Computed values

IrSe2 (P42/mnm)
functional: PET-MAD-S 1.6 (machine-learned potential)
remark: without LO-TO splitting
highest-frequency Γ mode without LO–TO splitting: 310 1/cm

orthorhombic ZnCdPt2 (No. 47)
functional: DFT-LDA
remark: without LO-TO splitting
highest-frequency Γ mode without LO–TO splitting: 209 1/cm

WO3 (Pbcn), -1% uniaxial strain along [100]
functional: DFT (PBEsol)
remark: without LO-TO splitting
highest-frequency Γ mode without LO–TO splitting: 1063 1/cm

HfZr3B4 (Cm)
functional: DFT (PBEsol)
remark: without LO-TO splitting
highest-frequency Γ mode without LO–TO splitting: 640 1/cm

tetragonal Bi2Al3AgTe2 (No. 115)
functional: DFT (PBEsol)
remark: without LO-TO splitting
highest-frequency Γ mode without LO–TO splitting: 321 1/cm

rhombohedral ZnCaAsI (No. 166)
functional: r2SCAN+D3(BJ)
remark: without LO-TO splitting
highest-frequency Γ mode without LO–TO splitting: 257 1/cm

Fr2CsCuF6 (Fm-3m)
functional: DFT (PBEsol)
remark: without LO-TO splitting
highest-frequency Γ mode without LO–TO splitting: 469 1/cm

W2IrRh (P4/mmm)
functional: hybrid DFT (HSE06)
remark: without LO-TO splitting
highest-frequency Γ mode without LO–TO splitting: 205 1/cm

tetragonal Na2GeN2 (No. 139), +1.5% biaxial strain in the (100) plane
functional: HSEsol
remark: without LO-TO splitting
highest-frequency Γ mode without LO–TO splitting: 996 1/cm

rhombohedral AlGa3As3Sb (No. 160), +2.4% shear strain between [0001] and [1-100]
functional: DFT (PBEsol)
remark: without LO-TO splitting
highest-frequency Γ mode without LO–TO splitting: 338 1/cm

HgSnSe (P3m1)
functional: DFT (r2SCAN)
remark: without LO-TO splitting
highest-frequency Γ mode without LO–TO splitting: 154 1/cm

α-HfBaP2O8, -1.5% uniaxial strain along [001]
functional: DFT (r2SCAN)
remark: without LO-TO splitting
highest-frequency Γ mode without LO–TO splitting: 1202 1/cm

orthorhombic PH2F3 (No. 63), at 2 GPa
functional: optPBE-vdW
remark: without LO-TO splitting
highest-frequency Γ mode without LO–TO splitting: 2623 1/cm

NaO (P-62m)
functional: DFT (r2SCAN)
remark: without LO-TO splitting
highest-frequency Γ mode without LO–TO splitting: 862 1/cm
measured: highest zone-centre phonon 794 cm⁻¹ (powder, Raman)

trigonal ZnPbTe2 (No. 156)
functional: rVV10
remark: without LO-TO splitting
highest-frequency Γ mode without LO–TO splitting: 194 1/cm

orthorhombic Zn5S2Te3 (No. 44)
functional: Stillinger-Weber (force field)
remark: without LO-TO splitting
highest-frequency Γ mode without LO–TO splitting: 431 1/cm

half-Heusler HfPtGe (F-43m), +1.2% uniaxial strain along [001]
functional: PET-OMAD-S (machine-learned potential)
remark: without LO-TO splitting
highest-frequency Γ mode without LO–TO splitting: 181 1/cm

rock-salt CaO (No. 225)
functional: r2SCAN+D4
remark: without LO-TO splitting
highest-frequency Γ mode without LO–TO splitting: 288 1/cm
measured: highest zone-centre phonon 295 cm⁻¹ (infrared dielectric response)

Zr2AlSi2 (C2/c)
functional: PET-OMat-S (machine-learned potential)
remark: without LO-TO splitting
highest-frequency Γ mode without LO–TO splitting: 437 1/cm

monoclinic Al2RbCsS4 (No. 5), -3% uniaxial strain along [010], other dimensions held
functional: DFT (PBEsol)
remark: without LO-TO splitting
highest-frequency Γ mode without LO–TO splitting: 521 1/cm

trigonal Zn5Cd3S5Se3 (No. 156)
functional: DFT (r2SCAN)
remark: without LO-TO splitting
highest-frequency Γ mode without LO–TO splitting: 335 1/cm

orthorhombic MgCaO2 (No. 59), +0.8% biaxial strain in the (001) plane
functional: DFT (r2SCAN)
remark: without LO-TO splitting
highest-frequency Γ mode without LO–TO splitting: 542 1/cm

monoclinic Al2InScN4 (No. 10)
functional: DFT (r2SCAN)
remark: without LO-TO splitting
highest-frequency Γ mode without LO–TO splitting: 680 1/cm

tetragonal Zn2AuMgSe4 (No. 121)
functional: hybrid DFT (HSE06)
remark: without LO-TO splitting
highest-frequency Γ mode without LO–TO splitting: 277 1/cm

trigonal ZnPb2I6 (No. 162), on the lattice of Pb2CdI6
functional: rev-vdW-DF2
remark: without LO-TO splitting
highest-frequency Γ mode without LO–TO splitting: 127 1/cm

tetragonal AgPtZr (No. 107)
functional: hybrid DFT (HSE06)
remark: without LO-TO splitting
highest-frequency Γ mode without LO–TO splitting: 209 1/cm

tetragonal KHI2 (No. 140)
functional: SevenNet-0 (machine-learned potential)
remark: without LO-TO splitting
highest-frequency Γ mode without LO–TO splitting: 702 1/cm

triclinic VKOBr3Cl (No. 1), -0.75% biaxial strain in the (001) plane
functional: DFT (r2SCAN)
remark: without LO-TO splitting
highest-frequency Γ mode without LO–TO splitting: 1008 1/cm

tetragonal Pb5SSe3Te (No. 107), -1.5% uniaxial strain along [001]
functional: hybrid DFT (HSE06)
remark: without LO-TO splitting
highest-frequency Γ mode without LO–TO splitting: 201 1/cm

trigonal ZnSr2BaSi2O8 (No. 164)
functional: rigid-ion Morse (force field)
remark: without LO-TO splitting
highest-frequency Γ mode without LO–TO splitting: 934 1/cm

trigonal Ga2Ag2SrBa (No. 164)
functional: MACE-MPA-0 (machine-learned potential)
remark: without LO-TO splitting
highest-frequency Γ mode without LO–TO splitting: 134 1/cm

thortveitite-type In2Ge2O7 (No. 12), +1.2% shear strain between [100] and [010]
functional: DFT (PBEsol)
remark: without LO-TO splitting
highest-frequency Γ mode without LO–TO splitting: 979 1/cm